Computed values

| Compound | Space group | Case | Theory | Remark | Result | lab value |
|---|---|---|---|---|---|---|
| NaSbSeTe | No. 31 | - | PBE+D3(BJ) | doubtful: the gap is so narrow that the bands may be inverted | direction-averaged hole mass m_h (harmonic mean) 0.055 m_e | - |
| fcc Au(001) surface | - | d_slab = 4.1 Å | DFT (PBEsol) | - | WF 5.39 eV | work function 5.47 eV (fcc, single crystal, (001) face) |
| NaAlSi | P4/nmm | (100) surface, 16.4 Å film | RPBE | - | WF 3.30 eV | - |
| Zr4CN3 | No. 123 | neutral Zr vacancy (V_Zr) (site 2 of 3), +2.4% biaxial (001) strain, 32-atom supercell, elemental reference states | DFT (LDA) | doubtful | energy of formation 5.49 eV | - |
| Sn4GeSi3 | No. 6 | Sb substitutional on Sn (Sb_Sn) (next to 1 Ge and 3 Si), doped with 25% antimony | revTPSS | - | N(E) within ~0.4 eV of E_F 0.256 states/eV per atom | - |
| Ti3C2Ge | No. 194 | - | DFT (PBE) | - | N(E) within ~0.4 eV of E_F 0.306 states/eV per atom | - |
| SnGeSi22 | No. 1 | - | GFN1-xTB (tight binding) | - | Vickers hardness (empirical model) 6.730 GPa; isotropic aggregate V_P 7.546 km s⁻¹; v_t (polycrystal) 4.221 km s⁻¹; Debye temperature from elastic constants 496.4 K | - |
| NbWS2Se2 | No. 187 | neutral interstitial S (S_i), 24 atoms per supercell | PBE+D3(BJ) | doubtful: the cells may differ in a second way, such as a distortion that only some of them made, so their differences needn't come from the stated change | maximum change in position of a host atom 1.100 angstrom | - |
| Co3NiFe8 | No. 221 | As substitutional on Fe (As_Fe), substitution level 1/16 | PET-OMat-S (machine-learned potential) | - | ΔE_sub -1.44 eV | - |
| RbGeCl3 | No. 11 | - | DFT (PBEsol) | - | lattice parameter a 5.712 angstrom; lattice parameter b 6.965 angstrom; unit-cell edge length c 7.903 angstrom; ρ 2.911 g/cm^3; mean nearest-neighbour (NN) spacing 2.529 angstrom; β (conventional cell) 106.3 degrees | a = 7.988, b = 6.941, c = 5.8 Å (diffraction, on the paper's own axes) |
| In3GaAl2As6 | No. 156 | neutral Ga-on-As antisite (Ga_As) (site 2 of 6), vs. pure elements, 36 atoms/cell | DFT (PBE) | doubtful: it includes the strain energy of another functional's geometry | energy of formation 1.97 eV | - |
| TiMnO3 | R3c | neutral Mn vacancy, 40-atom cell, from the pure elements | LAK | doubtful: it includes the strain energy of another functional's geometry | energy of formation 2.76 eV | - |